First-principles data

With DFT-PBEsol, we obtain for Cu₃In intermetallic in Pm3̄m, cubic (lattice parameters set to Cu₃Al values) an electron-phonon coupling constant λ of 0.214 and an electronic mean free path at room temperature of 23.19 nm.

With r²SCAN+rVV10, we obtain for ordered Hf₀.₅Ti₀.₅Te₂ in P2/m, monoclinic (at 3 GPa) an atomic volume of 26.8 A^3/atom.

With DFT-r2SCAN, we obtain for Zr₃SiC in Pm3̄m, cubic an atomic volume of 17.8 A^3/atom.

Calculations on Li₄HF₃ in Pm3̄m, cubic with DFT-HSE06 (remark: without LO-TO splitting) yield a maximum zone-center phonon frequency (no LO-TO splitting) of 967 cm^-1.

Calculations on vanadium boride (VB) in Pnma, orthorhombic with DFT-r2SCAN yield an a-axis length of 5.648 angstrom, a length of lattice vector b of 2.966 angstrom, a c of 4.296 angstrom, a density of 5.700 g/cm3 and a mean nearest-neighbour (NN) spacing of 2.006 angstrom. Measurements on VB (orthorhombic, Cmcm) find a density of 5.6 g/cm³ (theoretical density).

Calculations on SrAg₅ intermetallic in F4̄3m, cubic (at 2 GPa) with DFT-HSE06 yield a calculated VBM–CBM gap of 0.00 eV.

With DFT-r2SCAN, we obtain for CsRbK₂ZnSb₂ in R3m, rhombohedral an electron effective mass of 0.27 m_0.

Calculations on ferroelectric orthorhombic HfO₂ with DFT (LDA) yield a calculated VBM–CBM gap of 4.24 eV. In the lab, HfO2 (monoclinic, P21/c) shows a band gap of 5.7 eV.

Calculations on WC-type ZrSe with DFT-HSE06 yield a DOS within ~0.4 eV of EF of 0.097 states/eV per atom.

Calculations on Sc₃RuLi₂ intermetallic in P4/mmm, tetragonal with DFT-HSE06 (remark: doubtful) yield an atomic volume of 20.6 A^3/atom.

With DFT-r2SCAN, we obtain for ordered CaS₀.₅Se₀.₅ in P4/mmm, tetragonal (-1.5% equibiaxial strain in (001)) a calculated minimum vertical band gap of 2.590 eV.

Calculations on Hf₂Zr₃Zn intermetallic in P4/mmm, tetragonal with PET-OMat-S (machine-learned potential) yield an atomic volume of 21.6 A^3/atom.

Calculations on potassium cadmium tin chloride (K₂CdSnCl₆) in R3̄, rhombohedral with DFT-PBEsol yield an εs of 14.7.

With HISS, we obtain for zirconium palladium arsenide (Zr₃Pd₄As₄) in I4̄2m, tetragonal a calculated VBM–CBM gap of 0.75 eV.

With M06-SX, we obtain for strontium zinc oxide (SrZnO₂) in P3₁21, trigonal a calculated minimum vertical band gap of 4.115 eV. When SrZnO2 (Pnma) is measured, the band gap is 3.95 eV (nanostructure, optical absorption edge).

Calculations on HfCuZn4 in P6/mmm with OFR2 yield a calculated VBM–CBM gap of 0.00 eV.

Calculations on MgCu2Sn2 in C2/m with DFT-r2SCAN yield a wavenumber of the lowest-lying optical phonon at the Brillouin zone centre (negative if imaginary) of 69.50 cm^-1.

Calculations on TaMoAsP in Imm2, orthorhombic with DFT-r2SCAN yield an electron-phonon coupling constant λ of 0.303 and an electronic mean free path at room temperature of 8.667 nm.

Calculations on Ga2Al3P3As2 in Imm2 with PET-OMat-S (machine-learned potential) yield a wavenumber of the lowest-lying optical phonon at the Brillouin zone centre (negative if imaginary) of 79.53 cm^-1.

Calculations on Zr₃S₂Te₄ in P3m1, trigonal with r²SCAN+rVV10 (remark: without LO-TO splitting) yield a maximum zone-center phonon frequency (no LO-TO splitting) of 289 cm^-1.

Calculations on ordered CuS₀.₅Te₀.₅ in P4̄m2, tetragonal (+0.8% equibiaxial strain in (100)) with SCAN yield a DOS within ~0.2 eV of EF of 0.593 states/eV per atom and a Fermi-surface average of vF of 4.840 10⁵ m/s.

With DFT-HSE06, we obtain for potassium copper gold oxide (K₂CuAuO₄) in Amm2, orthorhombic (lattice parameters set to Rb₂CuAuO₄ values) (remark: without LO-TO splitting) a maximum zone-center phonon frequency (no LO-TO splitting) of 653 cm^-1.

With DFT-HSE06, we obtain for Ag3PSe4 in P-43m a bulk modulus B0 of 45 GPa.

With DFT (LDA), we obtain for AuGa intermetallic in I4₁/amd, tetragonal a calculated VBM–CBM gap of 0.00 eV. Experiment gives AuGa (Pnma) a band gap of 0 eV (a metal, no gap).